Calculated properties

compound, space group, case, method, remark, result, measured
ZrMo3Fe3Si6, Cmm2, at 15 GPa, DFT-PBE, not the ground state, first-shell Fe bond distance (max.) 2.641 Å; volumetric strain -7.072 %, -
Sc2CO, No. 160, -, rSCAN, -, computed lowest direct band-gap energy E_dir 1.359 eV, -
CdSbS2Br, No. 12, uniaxial strain ∥ [100]: +3%, DFT-r2SCAN, -, low-frequency dielectric constant 35, -
LaBiAl2O6, No. 123, -, MACE-MPA-0 (machine-learned potential), without LO-TO splitting, maximum zone-center phonon frequency (no LO-TO splitting) 687 1/cm, -
Zr2CSi, Pmm2, -, PET-MAD-S 1.6 (machine-learned potential), -, E_f -0.3 eV/atom, -
CdMn2O3, No. 12, FM ordering, rSCAN, -, total magnetic moment per atom 1.7 μB/atom, -
AuNaTe4, P2/c, at 4 GPa, DFT-r2SCAN, -, V/N 29 Å³/atom, -
YSc2N3, P-3m1, +2% biaxial strain in the (10-10) plane, DFT-PBE, -, density of electronic states g(E) within roughly 0.2 eV on either side of the Fermi level 0.020 states/eV per atom, -
HgIn2Te4, C2, -, DFT-r2SCAN, -, V/N 36 Å³/atom, HgIn2Te4 (I-4): volume = 33.81 Å³/atom (diffraction)
HfGeO4, P-4m2, -, GW (G0W0 from LDA), -, computed bandgap energy 2.4 eV, -
IrCu5, No. 166, at p = 1.5 GPa, DFT-PBE, -, density of electronic states g(E) within roughly 0.2 eV on either side of the Fermi level 0.579 states/eV per atom, -
KLaSn2O6, P4/mmm, +1% biaxial strain in the (001) plane, MACE-MPA-0 (machine-learned potential), -, strain-induced change in total energy 2.382 meV atom⁻¹; mean biaxial stress (tension positive) 2.719 GPa, -
BiSbSTe2, No. 160, -, PBE+D3(BJ), -, m_e* 0.23 m₀, -
Cd2SSe, No. 160, under biaxial strain of -2% in the (0001) plane, Stillinger-Weber (force field), without LO-TO splitting, maximum zone-center phonon frequency (no LO-TO splitting) 372 1/cm, -
hexagonal Li3Sb, P63/mmc, -, PET-OMat-S (machine-learned potential), -, G_VRH 24.19 GPa; Hill-averaged Young's modulus 56.34 GPa; C11 71.74 GPa; C12 14.60 GPa; C13 0.89 GPa; C33 76.09 GPa, -
Ti4Nb2CN5, P-3m1, -, DFT-r2SCAN, -, mass per unit volume 6.327 g cm⁻³; ⟨d_NN⟩ 2.142 Å; cell parameter a 2.972 Å; lattice parameter c 15.76 Å; avg. NN distance at the Ti site (6 neighbors) 2.153 Å, -
IrPd3, No. 187, at p = 4 GPa, DFT-PBE, -, density of states at the Fermi energy 1.735 states/eV per atom, -
GdHf2Ge2, I4/mmm, -, PET-OMat-S (machine-learned potential), without LO-TO splitting, maximum zone-center phonon frequency (no LO-TO splitting) 242 1/cm, -
Ti2Nb2CoRu3, No. 69, under biaxial strain of -1.5% in the (100) plane, PET-OMat-S (machine-learned potential), -, V/N 15 Å³/atom, -
Li4Br3Cl, No. 221, strained +3.38% in shear between [001] and [110], DFT-PBEsol, -, hole effective mass (harmonic mean over directions) 0.878 m₀; strain-induced change in total energy 1.411 meV atom⁻¹; shearing stress (τ) 0.705 GPa, -
LaYAl2O6, No. 121, -, DFT-r2SCAN, -, V/N 11 Å³/atom, -
fcc copper, -, at p = 12 GPa, GFN1-xTB (tight binding), -, V/N 12 Å³/atom, Cu (Fm-3m) at ambient pressure: volume = 11.60 Å³/atom (diffraction)
Hf4CrN5, No. 87, "under biaxial strain of -3% in the (001) plane, other dimensions fixed", DFT-PBEsol, -, ⟨d_NN⟩ 2.115 Å; minimum first-shell distance around Hf 2.115 Å; first-shell Hf bond distance (max.) 2.231 Å, -
Ga2AlAs3, Imm2, "+1.6% uniaxial strain along [010], other dimensions held", HSE06@PBE, -, computed bandgap energy 1.5 eV, -
Li2LaIn, No. 225, constrained to the Li2LuIn lattice, DFT-PBE, -, ⟨d_NN⟩ 2.933 Å; avg. NN distance at the La site (8 neighbors) 2.933 Å, -
Re3Co3Pt2, P-6m2, -, PET-OMat-S (machine-learned potential), -, bulk elastic modulus 253 GPa, -
Heusler Ni2MgIn, -, -, DFT-PBEsol, -, density of electronic states g(E) within roughly 0.2 eV on either side of the Fermi level 0.619 states/eV per atom; mean magnitude of the group velocity on the Fermi surface 5.614 10⁵ m/s, -
rock-salt cadmium telluride, -, -, DFT-PBE, -, bulk elastic modulus 47 GPa, "bulk modulus = 68.7 GPa (6-coordinate, high-pressure phase)"
HgSiN2, No. 33, at p = 2.5 GPa, PET-MAD-S 1.6 (machine-learned potential), -, V/N 12 Å³/atom, -
CdFeTe2, P-4m2, +3% biaxial strain in the (001) plane, DFT-PBE, -, cell parameter a 4.599 Å; lattice parameter c 6.044 Å; mass per unit volume 5.501 g cm⁻³; ⟨d_NN⟩ 2.698 Å; minimum first-shell distance around Te 2.639 Å; first-shell Te bond distance (max.) 2.875 Å, -
L21 VCo2Al, -, -, DFT-PBEsol, -, mass per unit volume 7.082 g cm⁻³; ⟨d_NN⟩ 2.461 Å; cell parameter a 5.684 Å; avg. NN distance at the Co site (8 neighbors) 2.461 Å, "a = 5.77 Å (L2_1/B2, partial B2 disorder)"
CdHgSe2, No. 115, -, DFT-r2SCAN, without LO-TO splitting, maximum zone-center phonon frequency (no LO-TO splitting) 177 1/cm, -